Compound  Space group  System  Functional  Remark  Result  measured
ordered In0.375Ga0.625As0.875Sb0.125  Pm  -  r2SCAN  -  calculated density 5.413 g/cc; mean nearest-neighbour (NN) spacing 2.512 Å; lattice constant a 7.223 Å; lattice constant b 4.161 Å; unit-cell parameter c 13.88 Å; β angle of the conventional unit cell 99.95 degrees  -
C7H3F2As  P21/m  -  rVV10  -  Hill shear modulus 3.30 GPa; Young's modulus (Voigt–Reuss–Hill average) 8.90 GPa; Poisson's ratio ν_H in the Hill approximation 0.349  -
Y4ZrN5  I4/m  -  PET-OMAD-S (machine-learned potential)  -  Hill shear modulus 138.5 GPa; Young's modulus (Voigt–Reuss–Hill average) 335.4 GPa; C11 383.9 GPa; C12 100.6 GPa; C13 93.10 GPa; C33 396.9 GPa  -
SrMg4O5  C2/m  -  MACE-MPA-0 (machine-learned potential)  without LO-TO splitting  maximum zone-center phonon frequency (no LO-TO splitting) 584 cm^-1  -
1T-TiTe2  P-3m1  -  optB88-vdW  -  theoretical VBM–CBM gap 0.00 eV  band gap 0 eV (metallic, no gap)
MnFe2Co4Pt2  P3m1  (0001) biaxial strain, ε_∥ = +2%, ε_⊥ = 0  HISS  doubtful: the cells may be in different spin or electronic states, so their differences needn't come from the stated change  near-Fermi-level density of states (DOS, window half-width ≈ 0.2 eV) 0.256 states/eV per atom; spin polarization ratio near the Fermi energy -14.47 %; largest local spin magnetic moment μ_spin 3.948 Bohr magnetons  -
ZnWO4  I41/a  -  r2SCAN  -  E_form -2.02 eV atom⁻¹  ZnWO4 (monoclinic, P2/c): formation enthalpy -1273.8 kJ/mol (298 K)
Fe3Sn  P63/mmc  (10-10) in-plane biaxial strain of +0.5%  HSE06  doubtful: the cells may differ in a second way, such as a distortion that only some of them made, so their differences needn't come from the stated change  near-Fermi-level density of states (DOS, window half-width ≈ 0.2 eV) 0.309 states/eV per atom; spin polarization ratio near the Fermi energy -21.25 %; largest local spin magnetic moment μ_spin 3.068 Bohr magnetons; strain energy -0.410 meV/atom; mean in-plane normal stress in the tension-positive convention 0.258 GPa  unstrained Fe3Sn (P63/mmc): ordered moment 2.2 μB (for Fe, saturation magnetisation)
W5Si3  I4/mcm  (110) biaxial strain, ε_∥ = +1.6%, ε_⊥ = 0  r2SCAN+SOC  -  near-Fermi-level density of states (DOS, window half-width ≈ 0.4 eV) 0.567 states/eV per atom  -
γ-GaSe  -  uniaxial [1-100] strain of +1.6%  r2SCAN+D3(BJ)  -  volume 24.7 Å3/atom  unstrained GaSe (P63/mmc): volume 24.13 Å³/atom (diffraction)
Ge2N2O  Cmc21  +2% [010] uniaxial strain, lateral dimensions fixed  LDA  -  electron band mass 0.34 m_0  -
Ta8Hg  I4/mmm  +0.8% uniaxial strain along [110]  r2SCAN  -  near-Fermi-level density of states (DOS, window half-width ≈ 0.2 eV) 0.763 states/eV per atom; strain energy 0.754 meV/atom; uniaxial stress (tension positive) 1.602 GPa  -
MgCo2AsP  Cm  -  PBEsol  doubtful: it relaxed to a cell whose proportions differ from the given one's by over 8%  near-Fermi-level density of states (DOS, window half-width ≈ 0.4 eV) 0.547 states/eV per atom; ΔE relative to the I4mm configuration -7.209 meV/atom  -
C16H2Br2F10N4  P-1  2 GPa  GW (G0W0@HSE06)  -  theoretical minimum direct band gap 4.524 eV  -
Mn3Al5  Cmmm  -  optB88-vdW  -  total magnetic moment per atom 0.00 μ_B/atom  -
Au2In2Bi  P-3m1  -  r2SCAN  -  theoretical VBM–CBM gap 0.00 eV  -
TaPd8  I4/mmm  -  PBEsol  -  lowest ω_opt(Γ) (< 0 if imaginary) 113.7 cm^-1  -
UGeS  I4/mmm  -  PBEsol  without LO-TO splitting  maximum zone-center phonon frequency (no LO-TO splitting) 306 cm^-1  -
SiP  R3m  -  HSE06+D3(BJ)  -  theoretical minimum direct band gap 2.636 eV  SiP (Cmc21): band gap 1.71 eV
Ta3Mo5  Imm2  -  OFR2  doubtful: it includes the strain energy of another functional's geometry  E_form -0.15 eV atom⁻¹  -
Ca2Ni2Al  Immm  -  r2SCAN  -  volume 19.7 Å3/atom  -
Pd2In3  P-3m1  (0001) in-plane biaxial strain of -2.4%  r2SCAN  -  589 nm reflectivity 59.17 %; RI at 589 nm 2.606; optical extinction coefficient at a wavelength of 589 nm 3.539; RI at 193 nm 1.181; optical extinction coefficient at a wavelength of 193 nm 1.858  -
MnPd9Au2  P4/mmm  -  PBEsol  -  lattice constant a 3.904 Å; unit-cell parameter c 11.69 Å; calculated density 13.11 g/cc; mean nearest-neighbour (NN) spacing 2.733 Å  -
Hf2ZrCo  Cmc21  -2.4% [100] uniaxial strain, lateral dimensions fixed  HISS  -  near-Fermi-level density of states (DOS, window half-width ≈ 0.2 eV) 0.709 states/eV per atom; strain energy 9.372 meV/atom; uniaxial stress (tension positive) -6.507 GPa  -
CoPd2  Immm  (001) in-plane biaxial strain of +2.25%  LDA  -  volume 13.3 Å3/atom  -
Pd6In2BiSb  P-6m2  in the Ni6In2BiSb lattice  vdW-DF  -  near-Fermi-level density of states (DOS, window half-width ≈ 0.2 eV) 0.380 states/eV per atom  -
YRhP  I41md  -  vdW-DF3-opt2  -  volume 18.3 Å3/atom  -
Zr4SSe6Te  P3m1  -  BEEF-vdW  doubtful: it includes the strain energy of another functional's geometry  E_form -1.30 eV atom⁻¹  -
Co3Au3Sn2  Pm  uniaxial [010] strain of -2%  r2SCAN  -  theoretical VBM–CBM gap 0.00 eV  -
FePd2Rh  I-4m2  -  r2SCAN  doubtful  volume 14.1 Å3/atom  -
In2Si2O7  Fd-3m  +5.4% shear strain between [001] and [110]  LDA  -  theoretical minimum direct band gap 2.497 eV  -
Ti3MoC4  I4/mmm  -  HSE06  -  near-Fermi-level density of states (DOS, window half-width ≈ 0.2 eV) 0.229 states/eV per atom  -